| Formula | Symmetry | Case | lab value | Functional | Mean atomic volume [A^3/atom] |
|---|---|---|---|---|---|
| Cs2InAlH6 | Fm-3m | - | - | PBEsol | 16.2 |
| ordered GaP0.25As0.75 | R3m | (0001) plane strained biaxially by +0.5% | - | PET-OMat-S (machine-learned potential) | 23.2 |
| ordered TaAs1.5P0.5 | Cm | -1% axial strain in the [001] direction | - | PET-OMat-S (machine-learned potential) | 17.8 |
| WZ InP | - | under 3 GPa pressure | InP (F-43m) at ambient pressure: volume = 25.03 Å³/atom (diffraction) | PBE+D3 | 24.8 |